DFT results

Compound	Space group	System	experimental value	Method	Remark	Result
ordered Si₀.₅Ge₀.₅	Cm	+0.8% strain applied along the [010] axis	-	GFN1-xTB (tight binding)	-	harmonic mean of the directional hole effective masses 0.172 m0; E_strained − E_unstrained 0.494 meV per atom; σ (uniaxial, tension positive) 0.853 GPa
Fe2 Rb1 S3	Cmcm	+1.6% strain applied along the [100] axis	-	DFT-PBE	-	density of states within about 0.4 eV of the Fermi energy 0.627 states/eV per atom; spin polarisation near the Fermi level -10.72 %; maximum local spin moment 0.376 Bohr magnetons; E_strained − E_unstrained 0.288 meV per atom; σ (uniaxial, tension positive) 0.326 GPa
ordered In₀.₅Al₀.₅P	P3m1	(112̄0) in-plane biaxial strain of +2%, no out-of-plane cell relaxation	In0.5Al0.5P (alloy, F-43m): refractive index = 2.9251 (film, at 1735.21 nm, spectroscopic ellipsometry at 1.735 µm)	DFT-PBEsol	doubtful	⟨ε∞⟩ 9.598; long-wavelength index of refraction (isotropic average) 3.098
Al2 Ta1 Ti1	Pmmm	-	-	DFT-PBE	-	density of states within about 0.2 eV of the Fermi energy 0.650 states/eV per atom; Fermi velocity averaged over the Fermi surface 4.087 10⁵ m/s; Voigt–Reuss–Hill shear modulus 69.11 GPa; polycrystalline Young's modulus (Hill) 177.5 GPa; Hill-averaged Poisson ratio 0.284; polycrystalline longitudinal sound velocity 5.681 km/s
S1 Se1 W1	-	nanosheet	-	revPBE	doubtful	electron affinity (EA) 4.1 eV
K2TaNbO6	Amm2	+0.75% biaxial strain in the (001) plane	-	DFT-PBEsol	-	volume per atom 13 Å³/atom
Cd1 Te3 Zn2	Cm	Cm atomic arrangement with 39% mixed pairs	-	DFT-PBE	-	ΔEf -0.4 eV atom⁻¹
SnGe2SiO8	Immm	-	-	PET-MAD-S 1.6 (machine-learned potential)	-	lowest optical-branch frequency at the BZ center (negative for an imaginary mode) 25.16 cm^-1
Cd1 Mn1	Pm3̄m	-	-	DFT-r2SCAN	-	total magnetic moment per atom 0.0 μB/atom
Co2 Ni5 Pt1	P4/mmm	-	-	EAM (force field)	without LO-TO splitting	highest optical phonon frequency at Γ 306 cm^-1
BiSbSe3	-	sheet	-	PBEsol+D3	-	average in-plane Young's modulus Y2D 67.87 N/m
Mo1 S2 Se2 W1	P3m1	at 0.5 GPa	-	PBE+D3(BJ)	-	harmonic mean of the directional hole effective masses 0.768 m0